Calculated properties

| compound | space group | system | method | result | experiment |
|---|---|---|---|---|---|
| Pt7Al3 | C2/m | - | DFT-PBEsol | cell length a 13.77 Å; b-axis lattice constant 4.036 Å; unit-cell parameter c 5.410 Å; density 16.48 g/cm3; avg. NN distance r_NN 2.556 Å; β (conventional cell) 104.2 ° | - |
| SnZn2F6 | P-62m | - | DFT-r2SCAN | cell length a 5.127 Å; unit-cell parameter c 5.500 Å; density 4.820 g/cm3; avg. NN distance r_NN 2.087 Å | - |
| MgCd2Zn3Te6 | Cm | - | DFT-r2SCAN | cell length a 14.91 Å; b-axis lattice constant 4.461 Å; unit-cell parameter c 12.63 Å; density 5.307 g/cm3; avg. NN distance r_NN 2.694 Å; β (conventional cell) 115.6 ° | - |
| δ-MoN | P6_3mc | - | DFT-r2SCAN | cell length a 5.746 Å; unit-cell parameter c 5.646 Å; density 9.050 g/cm3; avg. NN distance r_NN 2.145 Å; minimum first-shell distance around Mo 2.131 Å; largest Mo–ligand distance in the first coordination shell 2.224 Å | a = 5.725, c = 5.608 Å (hexagonal, N superlattice); MoN (hexagonal): density 9.2 g/cm³ (298 K) |
| HfTa2Ge2 | P4/mbm | +1% uniaxial strain parallel to [110] | DFT-r2SCAN | cell length a 6.975 Å; unit-cell parameter c 3.527 Å; density 13.27 g/cm3; avg. NN distance r_NN 2.646 Å; minimum first-shell distance around Ta 2.651 Å; largest Ta–ligand distance in the first coordination shell 2.741 Å | - |
| In3N2Sb | P31m | +1% uniaxial strain along [0001] | DFT-r2SCAN | cell length a 6.731 Å; unit-cell parameter c 6.440 Å; density 6.494 g/cm3; avg. NN distance r_NN 2.291 Å; minimum first-shell distance around N 2.145 Å; largest N–ligand distance in the first coordination shell 2.336 Å | - |
| ScBi3Ru2O9 | C2/m | at 5 GPa | DFT-r2SCAN | cell length a 16.70 Å; b-axis lattice constant 5.758 Å; unit-cell parameter c 3.982 Å; density 8.858 g/cm3; avg. NN distance r_NN 2.058 Å; minimum first-shell distance around Bi 2.286 Å | - |
| LuScMn4C4 | F222 | - | DFT-r2SCAN | cell length a 6.202 Å; b-axis lattice constant 8.092 Å; unit-cell parameter c 8.607 Å; density 7.499 g/cm3; avg. NN distance r_NN 1.988 Å; minimum first-shell distance around C 1.871 Å | - |
| ordered In0.25Al0.75P0.5Sb0.25As0.25 | Cm | +2% (100) biaxial strain | DFT-HSE06 | cell length a 13.40 Å; b-axis lattice constant 4.180 Å; unit-cell parameter c 7.260 Å; density 3.771 g/cm3; avg. NN distance r_NN 2.449 Å; minimum first-shell distance around As 2.473 Å | - |
| Cs3RbOI2 | Immm | -1% (001) biaxial strain | DFT-HSE06 | cell length a 5.679 Å; b-axis lattice constant 5.847 Å; unit-cell parameter c 19.25 Å; density 3.917 g/cm3; avg. NN distance r_NN 3.148 Å; minimum first-shell distance around Rb 2.839 Å | - |
| Pd2CoNiSb8 | P-1 | - | DFT-r2SCAN | cell length a 6.347 Å; b-axis lattice constant 6.404 Å; unit-cell parameter c 6.411 Å; density 8.316 g/cm3; avg. NN distance r_NN 2.566 Å; minimum first-shell distance around Sb 2.512 Å | - |
| CaIrO3 | P6_322 | +1% (0001) biaxial strain | DFT-r2SCAN | cell length a 5.536 Å; unit-cell parameter c 5.164 Å; density 6.793 g/cm3; avg. NN distance r_NN 2.097 Å; minimum first-shell distance around Ca 2.383 Å; largest Ca–ligand distance in the first coordination shell 2.383 Å | - |
| NbW2Se6 | Cm | - | r2SCAN+rVV10 | cell length a 13.01 Å; b-axis lattice constant 3.361 Å; unit-cell parameter c 10.10 Å; density 8.204 g/cm3; avg. NN distance r_NN 2.539 Å; β (conventional cell) 121.1 ° | - |
| C10H24N2NiO6 | C2 | at a pressure of 1 GPa | r2SCAN+rVV10 | cell length a 9.432 Å; unit-cell parameter c 12.62 Å; density 1.595 g/cm3; avg. NN distance r_NN 1.112 Å; minimum first-shell distance around Ni 2.033 Å; largest Ni–ligand distance in the first coordination shell 2.069 Å | C10H24N2NiO6 (C2): a = 9.85, b = 6.428, c = 13.097 Å (single crystal, 150 K, single-crystal X-ray diffraction, on the paper's own axes) |
| La2CoIr3B4C2 | C222 | - | DFT-r2SCAN | cell length a 5.417 Å; b-axis lattice constant 10.44 Å; unit-cell parameter c 5.420 Å; density 10.62 g/cm3; avg. NN distance r_NN 1.942 Å | - |
| alpha-GeSe | Pnma | -1.5% biaxial strain in the (001) plane | r2SCAN+rVV10 | cell length a 10.84 Å; b-axis lattice constant 3.748 Å; unit-cell parameter c 4.619 Å; density 5.365 g/cm3; avg. NN distance r_NN 2.549 Å; minimum first-shell distance around Se 2.549 Å | GeSe (orthorhombic layered alpha phase, Pnma): a = 10.84 Å (powder, Pnma setting, X-ray diffraction reference card, on the paper's own axes); unstrained GeSe (orthorhombic, Pnma): density 5.6 g/cm³ (298 K) |